First-principles data

SnS2O8 (space group No. 12) was studied in r2SCAN+rVV10, where its E_form equals -1.45 eV/atom. In experiments on SnS2O8 (phase not stated), the formation enthalpy is -393.4 kcal/mol (single crystal, 298 K).
Within optB86b-vdW, Zr2B3 (space group No. 63) is found to have an average DOS within approximately ±0.2 eV of the Fermi level of 0.393 states/eV per atom.
Within DFT-PBEsol, Co2TaAl (space group No. 123) (remark: without LO-TO splitting) is found to have a highest optical phonon frequency at Γ of 350 cm-1.
BaSrRhH5 (space group No. 44) (+2.4% strain along the [100] axis, no transverse cell relaxation) was studied in vdW-DF-cx (remark: doubtful), where its m_h* (harmonic average over directions) equals 1.965 m_e.
Mn5Ga2Ge (space group No. 119) (-1% biaxial strain parallel to (001)) was studied in DFT-PBEsol (remark: not the ground state), where its magnetization M equals 0.00 μ_B/atom.
Within SevenNet-l3i5 (machine-learned potential), HfNi4Hg (space group No. 216) is found to have a longitudinal wave velocity of the polycrystalline aggregate of 4.611 km s⁻¹, a shear sound speed (polycrystalline) of 1.970 km s⁻¹ and an elastic Debye temperature θ_D of 278.9 K.
LaSb2O4Cl (space group No. 123) was studied in DFT-PBEsol, where its E_form equals -2.08 eV/atom.
Within DFT-r2SCAN, BaMgSn2O6 (space group R3) is found to have an E_form of -2.32 eV/atom.
ScGe2GaTe5 (space group No. 156) was studied in DFT (LDA) (remark: doubtful: it includes the strain energy of another functional's geometry), where its E_form equals -0.40 eV/atom.
Within DFT-r2SCAN, NbV4Rh5 (space group No. 123) (+2.4% strain along the [100] axis, no transverse cell relaxation) is found to have an average DOS within approximately ±0.2 eV of the Fermi level of 1.081 states/eV per atom, an E_strained − E_unstrained of 9.630 meV per atom and a uniaxial stress (tension positive) of 8.881 GPa.
Within DFT-PBEsol, LiCdAlTe3 (space group No. 8) is found to have an E_form of -0.55 eV/atom.
Within DFT-PBEsol, Zn3HfSnO7 (space group I4mm) is found to have an average DOS within approximately ±0.4 eV of the Fermi level of 0.318 states/eV per atom.
BeZn4Te5 (space group No. 82) (keeping the BeCd4Te5 lattice) was studied in DFT-PBEsol, where its mean nearest-neighbor separation equals 2.671 Å and its mean distance between the zinc site and the 4 closest atoms equals 2.767 Å.
La6CoSn2 (space group No. 189) (-1.5% biaxial strain parallel to (0001)) was studied in r2SCAN+rVV10, where its V/N equals 29.9 A^3/atom.
Within DFT-HSE06, V5C3P2 (space group No. 166) (keeping the Ti5C3P2 lattice) is found to have a calculated band gap E_g of 0.00 eV.
Within DFT-PBEsol, Ba2WCuO6 (space group I4/mmm) (-1% biaxial strain in the (001) plane) is found to have a magnetization M of 0.08 μ_B/atom.
Within SCAN0, SrPbMgH6 (space group P3m1) (+1.2% shear strain between [0001] and [1-100]) is found to have an onset of the high-absorption region (α ≥ 10/μm) of 4.452 eV, a R(589 nm) of 17.18 %, a n at 589 nm of 2.416, an Im(ñ) at 589 nm of 0.000, a n at 193 nm of 2.008 and an Im(ñ) at 193 nm of 2.132.
MnCoNi6 (space group Pmm2) (+1.5% uniaxial strain along [001]) was studied in SevenNet-l3i5 (machine-learned potential), where its V/N equals 11.0 A^3/atom.
Within DFT-PBEsol, TaTi2 (space group Fd-3m) is found to have an E_form of 0.20 eV/atom.
Au6In2Sn (space group No. 12) was studied in WC (remark: doubtful: it relaxed to a cell whose proportions differ from the given one's by over 8%), where its calculated band gap E_g equals 0.00 eV.
Cs2SnBr4I2 (space group No. 139) was studied in BLYP (remark: doubtful), where its m_h* (harmonic average over directions) equals 1.377 m_e.
Ba2SrSn2O7 (space group No. 139) was studied in DFT-PBEsol, where its electron effective mass equals 0.35 m_e.
Within optPBE-vdW, Rb2BaIrO4 (space group No. 115) is found to have a maximum spin magnetic moment on a single atom of 1.580 μB.
AuSnBi (space group No. 166) was studied in rVV10, where its shear sound speed (polycrystalline) equals 0.790 km s⁻¹ and its elastic Debye temperature θ_D equals 86.01 K.
Within HSE12s, Co2NiPd (space group No. 11) (remark: doubtful: the run may have ended in a false, metastable or unconverged electronic or spin state) is found to have an average DOS within approximately ±0.2 eV of the Fermi level of 0.257 states/eV per atom, a spin polarization near the Fermi level of -25.79 % and a maximum spin magnetic moment on a single atom of 2.303 μB.
Si2HCl5 (space group No. 14) (external pressure of 1.5 GPa) was studied in rVV10, where its wavenumber of the lowest-lying optical phonon at the Brillouin zone centre (negative if imaginary) equals 18.01 cm-1.
Within DFT-HSE06, rock-salt gallium antimonide is found to have a V/N of 23.6 A^3/atom.
Within DFT-r2SCAN, beta-polonium (remark: doubtful) is found to have a V/N of 37.1 A^3/atom. When it is measured, the volume is 36.61 Å³/atom (diffraction).
Sn3SSeTe (space group No. 44) was studied in DFT-r2SCAN, where its V/N equals 28.7 A^3/atom.
Within SevenNet-l3i5 (machine-learned potential), IrRu6 (space group No. 166) is found to have a wavenumber of the lowest-lying optical phonon at the Brillouin zone centre (negative if imaginary) of 46.07 cm-1.
BiVCl6 (space group No. 148) (ε_[0001] = -1%, uniaxial) was studied in DFT-r2SCAN, where its average strain perpendicular to the loading direction equals 0.382 %.
MnGe4Se5 (space group I4) was studied in DFT-r2SCAN (remark: not the ground state), where its calculated band gap E_g equals 0.71 eV.